DFT results

trigonal ordered Si0.5Sn0.5 (space group P3m1) by PBEsol → average volume per atom 26.8 Å³/atom
SbFeO3 (space group R3m), -0.75% uniaxial strain along [0001] by SevenNet-l3i5 (machine-learned potential) → average volume per atom 13.5 Å³/atom
trigonal sulfur (S) (space group P3_121) by r2SCAN (remark: doubtful: it relaxed to a cell whose proportions differ from the given one's by over 8%) → average volume per atom 26.9 Å³/atom [experiment: S (Fddd): volume 25.32 Å³/atom (diffraction)]
tetragonal Ga2AgLiS4 (space group I-42m) by PET-OMat-S+D3(BJ) (machine-learned potential) → average volume per atom 20.2 Å³/atom
trigonal AlCuNi (space group P3m1) by EAM (force field) (remark: doubtful: it relaxed to a cell whose proportions differ from the given one's by over 8%) → average volume per atom 13.1 Å³/atom
rhombohedral V2CN (space group R-3m) by GFN1-xTB (tight binding) → average volume per atom 8.5 Å³/atom
Ag2ZnNiF7 (space group Imma) by PBE+U → average volume per atom 13.4 Å³/atom
monoclinic ordered Hf0.25Zr0.75C (space group C2/m), -1.5% (010) biaxial strain by RPBE → average volume per atom 12.8 Å³/atom